Simulation summary

Q: What does GGA-PBEsol give for SiGe (space group Imm2)?
A: The calculated smallest direct gap is 0.373 eV.

Q: What does HSE06+D3(BJ) give for a wurtzite zinc(II) selenide(112̄0) slab (8.1 Å film)?
A: The calculated smallest direct gap is 3.229 eV.
In experiments on bulk ZnSe (wurtzite, P63mc), the band gap is 2.79 eV (0 K).

Q: What does LAK give for a (010) slab of Ta₂O₅ (tantala) (space group Cmmm) (13.0 Å film)?
A: The calculated smallest direct gap is 2.595 eV.
As measured, bulk Ta2O5 (Amm2) has a band gap of 4.0 eV (powder, diffuse reflectance).

Q: What does HSE give for a (112̄0) slab of TlSbTe₂ (thallium antimony telluride) (space group R3̄m) (11.2 Å film)?
A: The calculated smallest direct gap is 0.548 eV.

Q: What does optB88-vdW give for a 2D slab of MoWSe₄ (space group Pmmn) (1 layer)?
A: The calculated smallest direct gap is 1.539 eV.
In the lab, bulk MoWSe4 (alloy, P63/mmc) shows a smallest direct gap of 1.56 eV (optical absorption at room temperature).

Q: What does PBE0@PBE give for a hexagonal cadmium selenide(112̄0) slab (8.6 Å film)?
A: The calculated smallest direct gap is 3.062 eV.
In experiments on bulk CdSe (P63mc), the band gap is 1.74 eV (300 K).

Q: What does LDA give for a sheet of CdCl2 (space group R-3m) (5 layers)?
A: The calculated smallest direct gap is 3.249 eV.
In the lab, bulk CdCl2 (R-3m) shows a band gap of 6.4 eV (single crystal, near-normal-incidence reflectance).

Task: estimate the r²SCAN result for a SnSiO₄(110) slab (space group C222₁) (10.2 Å film).
Answer: calculated smallest direct gap 3.428 eV

Q: What does GGA-PBE give for MgSr₂B₂O₆ (space group C2/m)?
A: The calculated smallest direct gap is 4.627 eV.
As measured, it has an optical gap of 7.21 eV (single crystal, UV cut-off edge in transmission).

Q: What does HSE give for a sheet of HfPt3S3Se5 (space group Pm) (2 layers)?
A: The calculated smallest direct gap is 1.496 eV.

Q: What does GGA-PBE give for a wurtzite gallium antimonide(101̄0) slab (space group P6₃mc) (7.6 Å film)?
A: The calculated smallest direct gap is 0.706 eV.
Experimentally, GaSb (P63mc) has a band gap of 0.84 eV (nanostructure, monochromated valence EELS onset).

Task: estimate the WC result for the (11-20) surface of BaAgAs (space group P63/mmc) (9.1 Å film).
Answer: calculated smallest direct gap 0.571 eV

Q: What does HSE06@PBE give for a sheet of YSbI6 (space group R3) (1 layer)?
A: The calculated smallest direct gap is 3.478 eV.

Q: What does RPBE give for a baddeleyite titania(010) slab (9.7 Å film)?
A: The calculated smallest direct gap is 2.001 eV.
In the lab, bulk TiO2 (anatase, I41/amd) shows a smallest direct gap of 3.5 eV.

Task: estimate the HSE06@PBE result for the (0001) surface of β-Si3N4 (space group P63/m) (4.4 Å film).
Answer: calculated smallest direct gap 2.750 eV
Experiment gives bulk Si3N4 (cubic spinel, Fd-3m) a band gap of 4.8 eV (powder, soft X-ray absorption and emission spectroscopy).

Task: estimate the WC result for a SnMg₂S₃(101̄0) slab (space group P3̄m1) (6.6 Å film).
Answer: calculated smallest direct gap 2.288 eV

Task: estimate the r2SCAN+D4 result for a wurtzite mercuric telluride(101̄0) slab (8.0 Å film).
Answer: calculated smallest direct gap 0.926 eV
Experimentally, bulk HgTe (F-43m) has a band gap of 0 eV (a semimetal, at an unstated temperature).

Q: What does HSEsol give for a Zn₂CdMg₂S₅(112̄0) slab (space group R3m) (3.9 Å film)?
A: The calculated smallest direct gap is 3.615 eV.

Task: estimate the HSE06@PBE result for the (11-20) surface of MgZnSe2 (space group P3m1) (8.2 Å film).
Answer: calculated smallest direct gap 3.383 eV

Q: What does LDA give for Pb₂SSe (space group R3̄m)?
A: The calculated smallest direct gap is 0.162 eV.
When PbS0.5Se0.5 (alloy, Fm-3m) is measured, the band gap is 0.33 eV (300 K).

Q: What does GGA-PBE give for a Zn₂HgSeTe₂(112̄0) slab (space group P3m1) (4.3 Å film)?
A: The calculated smallest direct gap is 2.333 eV.

Task: estimate the r²SCAN result for zinc-blende CdTe (space group F-43m).
Answer: calculated smallest direct gap 1.361 eV
Experiment gives it a band gap of 1.45 eV (bulk).

Task: estimate the GGA-PBE result for an anatase-type zirconium dioxide(100) slab (space group I4₁/amd) (8.1 Å film).
Answer: calculated smallest direct gap 4.108 eV
When bulk ZrO2 (monoclinic, P21/c) is measured, the smallest direct gap is 5.3 eV (electron energy loss spectroscopy).

Task: estimate the HSE06@PBE result for SrAgSeF (space group P4/nmm).
Answer: calculated smallest direct gap 1.976 eV

Q: What does r2SCAN+D3(BJ) give for the (11-20) surface of Al4PAs2Sb (space group P3m1) (10.2 Å film)?
A: The calculated smallest direct gap is 1.541 eV.

Task: estimate the r2SCAN+rVV10 result for a 2D slab of Bi₃SbTe₆ (space group Pm) (1 layer).
Answer: calculated smallest direct gap 1.329 eV

Q: What does non-SCC DFTB+LJ (tight binding) give for a sheet of BN (space group P-6m2) (5 layers)?
A: The calculated smallest direct gap is 3.936 eV.
Experiment gives BN (hexagonal layered, P63/mmc) a smallest direct gap of 6.36 eV (film, 300 K, photocurrent excitation spectroscopy).

Q: What does HSE06@PBE give for a cubic gallium(III) arsenide(110) slab (8.1 Å film)?
A: The calculated smallest direct gap is 1.739 eV.
Experiment gives bulk GaAs (F-43m) a band gap of 1.4 eV (300 K).

Task: estimate the HSE result for the (110) surface of zinc-blende ScN (space group F-43m) (8.6 Å film).
Answer: calculated smallest direct gap 2.661 eV
Measurements on bulk ScN (rock-salt, Fm-3m) find a smallest direct gap of 2.1 eV.

Q: What does PBE0@PBE give for a 2D slab of Bi₄SSe₃Te₂ (space group C2/m) (1 layer)?
A: The calculated smallest direct gap is 2.168 eV.

Task: estimate the GGA-PBEsol result for a (001) film of PbF2 (about 8 Å thick, with Cd for the outermost Pb).
Answer: calculated smallest direct gap 4.013 eV

Q: What does GGA-PBEsol give for a hexagonal sodium bismuthide(0001) slab (space group P6₃/mmc) (9.6 Å film) (remark: doubtful: the gap is so narrow that the bands may be crossed or inverted)?
A: The calculated smallest direct gap is 0.121 eV.
In the lab, Na3Bi (P63/mmc) shows a band gap of 0.36 eV (film, 1 layer, 5 K, scanning tunnelling spectroscopy).